Calculated properties

## trigonal MgZn₅S₃Te₃ (P3m1, No. 156), -0.75% strain applied along the [112̄0] axis
HSE06@PBE results
calculated lowest direct bandgap: 1.251 eV

## NaNCO (Cmcm)
HSE06 results
calculated lowest direct bandgap: 6.318 eV

## rhombohedral InGaN₂ (R3m, No. 160), [112̄0]–[11̄00] shear strain: +3.6%
AM05 results
remark: doubtful: the gap is so narrow that the bands may be crossed or inverted
calculated lowest direct bandgap: 0.143 eV
observed: In0.5Ga0.5N (alloy, wurtzite, P63mc): band gap = 1.75 eV (film, 295 K, optical absorption)

## triclinic AuGaClBr₃ (P1, No. 1)
HSE06 results
calculated lowest direct bandgap: 4.446 eV
directionally averaged hole effective mass (harmonic mean): 1.036 mₑ